formula & space group & system & theory & remark & result & measured \\
\hline
Ni9 P1 Pa2 & Pmmm & - & DFT (r2SCAN) & - & calculated density 10.86 g/cc; signed distance to the hull of all other phases (positive above) -6 meV per atom; cohesive energy (E$_{coh}$) 5.33 eV atom⁻¹; D(E$_{F}$) 0.59 per eV per atom & - \\
BaPtSn & P213 & - & DFT (r2SCAN) & - & net magnetization 0.00 μB/atom & - \\
Mo1 S10 Ta4 & Cm & - & r2SCAN+rVV10 & - & average volume per atom 19.2 Å³/atom & - \\
Bi2 In2 S9 Sc2 & P2$_{1}$/m & - & r2SCAN with spin-orbit coupling & - & valence-band-edge spin splitting calculated with r²SCAN 0.000 meV; coefficient of the k-linear term in the valence-band-edge spin splitting calculated with r2SCAN 0.00 eV Å; Rashba contribution to the spin texture at the valence band edge (r2SCAN) 0.00 %; conduction-band-edge spin splitting calculated with r²SCAN 0.000 meV; r2SCAN k-linear spin-splitting coefficient at the CBM 0.00 eV Å & - \\
Ba1 Mg3 Sb3 & P6$_{3}$/mmc & - & DFT (r2SCAN) & - & formation energy -0.65 eV atom⁻¹ & - \\
Nb1 Os1 Ti4(201) slab & C2/m & - & DFT (r2SCAN) & - & surface energy per unit area 2.32 J/m^2 & - \\
Heusler Ni$_{2}$NbSn(110) slab & - & spin-unpolarized & DFT (r2SCAN) & - & E$_{vac}$ − E$_{F}$ 4.62 eV & - \\
Ba2 Hf1 O6 Sn1 & Fm$\bar{3}$m & - & derived from a search for surface states (r2SCAN) & - & surface-to-bulk band gap ratio (semilocal DFT) 53 % & - \\
Ba1 C2 N4 Sr1 & R$\bar{3}$m & - & HSEsol & - & theoretical bandgap energy 4.16 eV & - \\
Ge6 Ir7 Ti4(310) slab & Im$\bar{3}$m & - & DFT (r2SCAN) & - & surface energy per unit area 1.96 J/m^2 & - \\
B12 Cs1 Sb6 Ti9 & P$\bar{3}$1m & - & r2SCAN+rVV10 & - & formation energy -0.83 eV atom⁻¹ & - \\
La2 Mo3 O12 & P$\bar{4}$2$_{1}$m & - & DFT (r2SCAN) & - & average volume per atom 19.0 Å³/atom & La2 Mo3 O12 (C2/c): volume 15.21 Å³/atom (diffraction) \\
As2 Ba9 Se6 & Cmcm & - & DFT (r2SCAN) & - & bulk elastic modulus 33 GPa & - \\
Ag1 Al2 Cu1 O4 & R$\bar{3}$m & - & r2SCAN+rVV10 & - & net magnetization 0.00 μB/atom & - \\
B1 Hf5 N3 & P3m1 & - & DFT-PBEsol & - & net magnetization 0.00 μB/atom & - \\
Ag1 Al1 Cd1 Mg1 Te4 & I$\bar{4}$ & - & HSE06+D3 & - & average volume per atom 30.9 Å³/atom & - \\
Mg1 Mn3 Mo4 O16 & Cm & - & r2SCAN+U & - & largest local moment 4.15 μB; saturation magnetic polarisation J$_{s}$ 0.00 T; energy of the lowest non-ferromagnetic order relative to the ferromagnetic state -3 meV per magnetic atom & - \\
Cs2 Ga7 Te1 & P6$_{3}$mc & - & r2SCAN+rVV10 & - & theoretical bandgap energy 0.00 eV & - \\
Cu2 Ir3 Sb3 Sc2 Sn2 Zr3 & Imm2 & - & r2SCANh & - & net magnetization 0.00 μB/atom & - \\
Co3Ni & Pm-3n & - & DFT (r2SCAN) & - & bulk elastic modulus 214 GPa & - \\
Ba6 Pd5(0001) slab & R$\bar{3}$ & - & DFT (r2SCAN) & - & surface energy per unit area 0.26 J/m^2 & - \\
GdLuGaAlO6 & P-1 & - & hybrid DFT (HSE06) & the magnetic order is undecided & largest local moment 6.87 μB; saturation magnetic polarisation J$_{s}$ 0.00 T; energy of the lowest non-ferromagnetic order relative to the ferromagnetic state -1 meV per magnetic atom & - \\
As1 Ni2(101) slab & P4/nmm & spin-unpolarized & DFT (r2SCAN) & - & surface energy per unit area 0.69 J/m^2 & - \\
Ni3 Sc6 Zn2 & I4/mmm & - & DFT (r2SCAN) & the magnetic order is undecided & largest local moment 0.26 μB; saturation magnetic polarisation J$_{s}$ 0.05 T; modulus of the electron spin polarization P(E$_{F}$) 12 %; energy of the lowest non-ferromagnetic order relative to the ferromagnetic state 0.0 meV per magnetic atom & - \\
Tl2Ga2Se3S & Aea2 & - & an optimally tuned hybrid (PBE-based, with a spin-orbit correction) & - & theoretical optimally tuned hybrid-functional separation between the lowest direct gap and the fundamental gap 0.04 eV & - \\
BaCaTe2 & R-3m & - & r2SCAN+rVV10 & - & bulk elastic modulus 36 GPa & - \\
Cd2 Mg1 Mn1 Te4(001) slab & I$\bar{4}$ & - & DFT (r2SCAN) & - & surface energy per unit area 0.43 J/m^2 & - \\
Ge4 In1 K1 S4 Se6 & I$\bar{4}$ & - & r2SCAN+rVV10 & - & formation energy -0.50 eV atom⁻¹ & - \\
Pt6ZnGa5 & P-62m & - & DFT-PBEsol & - & net magnetization 0.00 μB/atom & - \\
Al1 As1 Ge1 O6 & P4$_{2}$nm & - & r2SCAN+rVV10 & - & calculated density 5.56 g/cc; signed distance to the hull of all other phases (positive above) -5 meV per atom; cohesive energy (E$_{coh}$) 5.24 eV atom⁻¹ & - \\
N2 Ni1 W1 & P6$_{3}$/mmc & - & DFT (r2SCAN) & - & bulk elastic modulus 300 GPa & - \\
Ir2 Mg1 Nb2 Zn3(100) slab & I$\bar{4}$2d & - & DFT (r2SCAN) & - & surface energy per unit area 1.95 J/m^2 & - \\